Simulation summary

| formula | space group | system | method | remark | result | experimental value |
|---|---|---|---|---|---|---|
| (11-20)-oriented trigonal AlGa2As3 surface | P3m1 | slab thickness = 10.0 Å | r2SCAN+rVV10 | doubtful: it includes the strain energy of another functional's geometry | surface energy per unit area 0.90 J m⁻² | - |
| monoclinic ordered In0.5Ga0.25Al0.25As0.75P0.25 | Cm | - | GGA-PBEsol | - | incompressibility 66 GPa | - |
| cubic ordered Zn0.5Cd0.5Rh2O4 | F-43m | - | GGA-PBEsol | - | electron effective mass 0.93 m_e | - |
| Ta3NbS8 | C2/m | neutral Ta vacancy (site 2 of 2), 24-atom cell | PBE+D3(BJ) | doubtful: the average over energy may be far from the value at the Fermi level itself, and can even change the other way | N(E) within ~0.4 eV of E_F 0.422 states/eV per atom | - |
| cubic boron arsenide | - | neutral As(i) defect, calculated in a cell of 54 atoms | GGA-PBE | doubtful: the moment doesn't fit the electron count, so bands are partly filled on this k-mesh | net spin magnetization integrated over the cell 0.675 Bohr magnetons; maximum local spin moment 0.163 Bohr magnetons | - |
| (001)-oriented low-temperature Sn2Ni3 surface | - | slab thickness = 16.4 Å | PW91 | doubtful: it includes the strain energy of another functional's geometry | surface energy per unit area 1.31 J m⁻² | - |
| (11-20)-oriented trigonal ordered Ga0.5Al0.5N surface | P3m1 | slab thickness = 4.8 Å | DFT-LDA | - | ionization energy 5.73 eV | - |
| (010)-oriented orthorhombic Mo2Ta3 surface | Fmmm | slab thickness = 6.9 Å | GGA-PBEsol | - | average nearest-neighbor distance ⟨d_NN⟩ 2.725 angstrom; slab thickness d between the centres of the outermost atoms 4.583 angstrom; shortest interatomic distance 2.666 angstrom | - |
| NbMoS2Se2 | Pm | - | PBE+D3(BJ) | - | calculated VBM–CBM gap 0.00 eV | - |
| Pt2GeSi | - | (100) film, about 7 Å thick (on the ordered crystal's own axes), with Ta for the outermost Ge | DFT-LDA | - | N(E) within ~0.2 eV of E_F 0.449 states/eV per atom | - |
| (010)-oriented orthorhombic NiCoGeSi surface | Pmc21 | slab thickness = 11.6 Å | GGA-PBE | doubtful: it includes the strain energy of another functional's geometry | surface energy per unit area 1.95 J m⁻² | - |
| (001)-oriented tetragonal NiLaBN surface | P4/nmm | slab thickness = 22.1 Å | DFT-LDA | - | N(E) within ~0.2 eV of E_F 0.478 states/eV per atom | - |
| (11-20)-oriented trigonal AlIn2P2As surface | P3m1 | slab thickness = 10.4 Å | GGA-PBE | - | EA 4.15 eV | - |
| orthorhombic CuMg6Sb | Amm2 | neutral Cu(Sb) defect, 32-atom supercell, referenced to the pure elements | r²SCAN | - | E_f 1.03 eV | - |
| trigonal MoSeTe | P-3m1 | two-dimensional crystal, 1 ML | DFT-LDA | doubtful | ionization energy 5.02 eV | - |
| cubic GaReBe4 | F-43m | Cd(Ga) defect, on 1 of 4 sublattice sites | GGA-PBEsol | doubtful | substitutional energy 1.37 eV | - |
| monoclinic ordered Sn0.5Ge0.5Se0.5Te0.5 | Pm | two-dimensional crystal, 2-layer-thick film | HSE06@PBE | doubtful | ionization energy 4.22 eV | - |
| monoclinic zirconia | P21/c | - | DFT-LDA | - | a-axis length 5.087 angstrom; unit cell dimension b 5.185 angstrom; c 5.241 angstrom; ρ 6.003 g/cc; average nearest-neighbor distance ⟨d_NN⟩ 2.073 angstrom; β angle of the conventional unit cell 99.50 deg | a = 5.147, b = 5.204, c = 5.313 Å (X-ray powder diffraction, on the paper's own axes), density = 5.7 g/cm³ (monoclinic, given as specific gravity) |
| K4Br3Cl | Im-3m | neutral Br vacancy, 32-atom cell | HSEsol | - | calculated max. energy gap near E_F 4.188 eV; calculated highest occupied to lowest unoccupied eigenvalue gap 0.594 eV; net spin magnetization integrated over the cell 1 Bohr magnetons; maximum local spin moment 0.015 Bohr magnetons | - |
| monoclinic NiMnCl2I2 | Cm | - | rev-vdW-DF2 | - | formation energy from the elements -0.70 eV per atom | - |
| MoTe2 | - | neutral Te vacancy (site 2 of 2) in a sheet, 36-atom cell | GGA-PBE | - | N(E) within ~0.4 eV of E_F 0.319 states/eV per atom | - |
| LiLaSnP2 | Pmmm | - | GGA-PBEsol | - | formation energy from the elements -0.79 eV per atom | - |
| rhombohedral Si4CGe3 | R3m | P(Si) defect (next to 1 C), on 1 of 16 sublattice sites | r²SCAN | - | a-axis length 3.758 angstrom; c 36.60 angstrom; ⟨d_NN⟩ at the dopant site 1.848 angstrom; relative change in volume per atom -0.194 % | - |
| Zn3SSe2 | P3m1 | - | GGA-PBEsol | - | calculated max. energy gap near E_F 1.337 eV; calculated highest occupied to lowest unoccupied eigenvalue gap 1.337 eV | - |